First-principles data

In the lab, InP (F-43m) shows a shear modulus of 34.3 GPa (isotropic average of measured elastic constants), a Young's modulus of 89 GPa, a C11 of 102.2 GPa (zinc-blende, single crystal, 298 K, average of three measurements, ultrasound velocity), a C12 of 57.6 GPa (cubic ZnS structure), a C44 of 46 GPa and a Poisson's ratio of 0.36.
Q: What does GFN1-xTB (tight binding) give for cubic indium(III) phosphide (F-43m, no. 216)?
A: The shear modulus (Hill average) is 26.00 GPa, the Young's modulus (Hill average) is 69.19 GPa, the elastic constant C11 is 91.42 GPa, the elastic constant C12 is 56.31 GPa, the elastic constant C44 is 33.84 GPa and the Poisson's ratio (Hill average) is 0.331.

Q: What does MACE-MPA-0 (machine-learned potential) give for Ca8Sb4OH2 (I4/mmm)?
A: The shear modulus (Hill average) is 30.78 GPa, the Young's modulus (Hill average) is 74.94 GPa, the elastic constant C11 is 87.42 GPa, the elastic constant C12 is 28.32 GPa, the elastic constant C13 is 17.71 GPa and the elastic constant C33 is 95.44 GPa.